compound  symmetry  system  measured  functional  remark  ΔE_f [eV per atom]
osmium diantimonide  Pnnm  -  formation enthalpy -22.2 kJ/mol (powder, high-temperature direct synthesis calorimetry)  r2SCAN  -  -0.08
molybdenum dibromide dioxide  Cc  -  MoO2Br2 (phase not stated): formation enthalpy -148.6 kcal/mol, or -1.289 eV/atom (298 K)  rev-vdW-DF2  -  -1.53
ordered Si0.375Ge0.625  P-43m  -  -  PET-OMat-S (machine-learned potential)  -  0.02
Ta2Mo2CN3  P3m1  -  -  WC  doubtful: it includes the strain energy of another functional's geometry  -0.68
ordered InSe0.5S0.5  P-3m1  sheet, 1L nanosheet  -  r2SCAN+D3(BJ)  doubtful: it includes the strain energy of another functional's geometry  -0.65
ordered GaSe0.5S0.5  R3m  sheet, 1L nanosheet  -  MACE-MPA-0+D3(BJ) (machine-learned potential)  -  -0.59
ScCoSn  Fmmm  -  -  revPBE  doubtful: it includes the strain energy of another functional's geometry  -0.20
chalcopyrite silver thiogallate  -  -  formation enthalpy -302.8 kJ/mol (298 K, EMF)  SevenNet-l3i5 (machine-learned potential)  -  -0.52
InGa2Al2P5  Cm  -  -  r2SCAN  doubtful: it includes the strain energy of another functional's geometry  -0.57
MoFe2B4  Immm  -  -  PBEsol  -  -0.46
MnFeNi2  P4/mmm  -  -  PBE  -  -0.02
Hf3ZrN4  C2/m  -  -  PET-OMat-S (machine-learned potential)  -  -1.82
HfZrSi2Se2  Imma  -  -  LDA  doubtful: it includes the strain energy of another functional's geometry  -1.15
NaO3Cl  P21/m  -  NaO3Cl (P213): formation enthalpy -365.77 kJ/mol, or -0.75819 eV/atom (298 K)  PBE  doubtful: it includes the strain energy of another functional's geometry  -0.64
L10 CoPt  P4/mmm  -  -  PBE  -  -0.09
Al3GaP3As  Amm2  -  -  PET-OMat-S (machine-learned potential)  -  -0.54